DFT results

mBEEF run on MnPd₈ (No. 139), (110)-oriented surface, t_film = 11.6 Å (remark: doubtful) finished: work function = 4.9 eV
WC run on TiNi4 (I4/m), (110) surface, 15.9 Å film finished: calculated bandgap = 0.0 eV
DFT-LDA run on F₆NaRh (No. 225), O substituting for F, x_O = 16.7% finished: spin polarization near the Fermi level = 35.34 %, cell spin magnetic moment = 2.467 Bohr magnetons, maximum local spin moment = 1.093 Bohr magnetons
r²SCAN run on A15 Mo₃Si, Au substituting for Mo, 1/24 substitution finished: electronic density of states near the Fermi level (within about 0.4 eV) = 0.507 states/eV per atom
r²SCAN+SOC run on Mo₅V₄ (No. 139), (100)-oriented surface, t_film = 9.1 Å finished: work function = 3.8 eV
HSE12s run on O₁₂ReSc₆ (No. 148), neutral O monovacancy (3-fold site), calculated in a cell of 38 atoms (remark: doubtful) finished: calculated largest spacing between adjacent energy levels near the Fermi level = 2.114 eV
HSE run on MoCr4 (I4/m), (100) surface, 6.5 Å film finished: calculated bandgap = 0.0 eV
r²SCAN+SOC run on Sc8As3PSe4 (R-3m), Cl substituting for Se (site 1 of 2), 1 in 8 finished: electronic density of states near the Fermi level (within about 0.4 eV) = 0.424 states/eV per atom
PET-OMat-S (machine-learned potential) run on BInP₂ (No. 156) finished: formation energy from the elements = 0.1 eV atom⁻¹
r²SCAN run on AlGaIn₆N₈ (No. 6), neutral N monovacancy (site 8 of 8), calculated in a cell of 32 atoms (remark: doubtful) finished: cell spin magnetic moment = 0.499 Bohr magnetons, maximum local spin moment = 0.020 Bohr magnetons
PET-OMAD-S (machine-learned potential) run on Ca5Mg (P-6m2), (11-20) surface, 7.6 Å film finished: surface energy per unit area = 0.5 J m-2
TM run on AuY (No. 63), (100)-oriented surface, t_film = 7.4 Å finished: electronic density of states near the Fermi level (within about 0.2 eV) = 1.008 states/eV per atom
HSEsol run on Br₂Cl₄Rb₂Zr (No. 12), (010)-oriented surface, t_film = 3.6 Å finished: calculated bandgap = 4.6 eV [lab value: bulk Br2Cl4Rb2Zr (alloy, Fm-3m): optical gap 3.78 eV (optical band gap)]
BEEF-vdW run on Nb₄S₂Se₂Ta (No. 12), (001)-oriented surface, t_film = 20.8 Å finished: work function = 4.4 eV
r²SCAN run on Zr6CoGa2 (P-62m), Ta substituting for Zr (14-fold site), 16.7% Ta finished: unit-cell parameter a = 7.726 angstrom, c-axis length = 3.345 angstrom, average of the 2 shortest interatomic distances from the doping site = 2.486 angstrom, atomic volume change ΔΩ/Ω_0 = -2.943 %
DFT-LDA run on B2 AgSc (No. 221) finished: electronic density of states near the Fermi level (within about 0.2 eV) = 0.879 states/eV per atom, average Fermi velocity = 4.190 10⁵ m/s
DFT-LDA run on L12 Cu₃Pd (No. 221), Au substituting for Cu, x_Au = 3.7% finished: electronic density of states near the Fermi level (within about 0.4 eV) = 0.355 states/eV per atom
r²SCAN run on TaCu (P4/nmm), (100) surface, 11.1 Å film finished: surface energy per unit area = 2.5 J m-2
HSE run on CuO₃Si (No. 51), Zn substituting for Cu, 1/8 substitution (remark: not the ground state) finished: calculated largest spacing between adjacent energy levels near the Fermi level = 3.825 eV, calculated HOMO-LUMO gap = 3.825 eV, cell spin magnetic moment = 7 Bohr magnetons, maximum local spin moment = 0.779 Bohr magnetons [lab value: undoped CuO3Si (dehydrated dioptase, R-3): band gap 3.52 eV (powder, 300 K, UV-VIS reflectance)]
r²SCAN run on Al₂CoTi (No. 123), neutral Co-on-Ti antisite, 32-atom cell, μ_i = μ_i(pure element) finished: E_form = 0.4 eV
GGA-PBEsol run on AlAs₅BGa₃ (No. 8), (010)-oriented surface, t_film = 7.7 Å finished: surface energy per unit area = 0.7 J m-2
HSE run on BiLa₃O (No. 166), N substituting for O, 1/9 substitution finished: energy of substitution = 2.5 eV
r²SCAN+D3(BJ) run on Li2CaBr4 (C2/m), (110) surface, 12.1 Å film finished: EA = 2.1 eV
HSE run on O₃Ru (No. 182), S substituting for O, 1/18 substitution (remark: doubtful: it includes the strain energy of another functional's geometry) finished: energy of substitution = -0.3 eV
GGA-PBEsol run on Cl₂Cs₂F₄Pt (No. 139) finished: formation energy from the elements = -1.9 eV atom⁻¹
r²SCAN run on Co₃Pt₅ (No. 123), (110)-oriented surface, t_film = 9.5 Å finished: work function = 5.2 eV
MACE-MPA-0+D3(BJ) (machine-learned potential) run on Ca₂CdI₆ (No. 162), two-dimensional (2D) nanosheet, 4-layer finished: cleavage energy E_cl = 0.2 J m-2
GGA-PBEsol run on Ba₂Ge₂OY₂ (No. 139), (100)-oriented surface, t_film = 7.0 Å finished: work function = 2.9 eV
HSE run on BeHgS₂ (No. 31), (100)-oriented surface, t_film = 5.5 Å finished: surface energy per unit area = 0.3 J m-2
MACE-MPA-0 (machine-learned potential) run on CuAsTe3 (Cmc21) finished: formation energy from the elements = 0.0 eV atom⁻¹
r²SCAN run on Ba3Ta2O7 (I4/mmm), Nb substituting for Ta, 12.5% Nb finished: electronic density of states near the Fermi level (within about 0.4 eV) = 0.252 states/eV per atom
HSE run on C₃SiZr₄ (No. 194), neutral H interstitial, calculated in a cell of 64 atoms (remark: doubtful) finished: electronic density of states near the Fermi level (within about 0.4 eV) = 0.175 states/eV per atom